Computed values

SrSnF₆ [R3̄m] was studied in DFT (r2SCAN), where its formation energy from the elements equals -3.31 eV per atom.
Within DFT (LDA), SrSb [P6₃/mmc] (remark: doubtful: it includes the strain energy of another functional's geometry) is found to have a formation energy from the elements of -0.99 eV per atom.
Within PET-OMat-S (machine-learned potential), RuNiAl₂ [Fm3̄m] is found to have an average volume per atom of 12.8 Å³ per atom.
Within PET-OMat-S (machine-learned potential), Ba2Al7Ge [P-4m2] is found to have an average volume per atom of 23.8 Å³ per atom.
Sn₃TeSe₅ [R3] (+1.5% biaxial strain in the (0001) plane, other dimensions held) was studied in r2SCAN+rVV10 (remark: without LO-TO splitting), where its top zone-centre optical mode equals 233 cm^-1.
ZrSi2-type hafnium disilicide (at 8 GPa) was studied in vdW-DF3-opt1, where its average volume per atom equals 15.3 Å³ per atom. Experimentally, HfSi2 (Cmcm) at ambient pressure has a volume of 16.23 Å³/atom (diffraction).
Sb₅AlN₃P₃ [P3m1] was studied in DFT (PBEsol) (remark: doubtful: it relaxed to a cell whose proportions differ from the given one's by over 8%), where its formation energy from the elements equals 0.27 eV per atom.
Within optB88-vdW, ZrIrAuIn [F4̄3m] is found to have an average volume per atom of 18.8 Å³ per atom.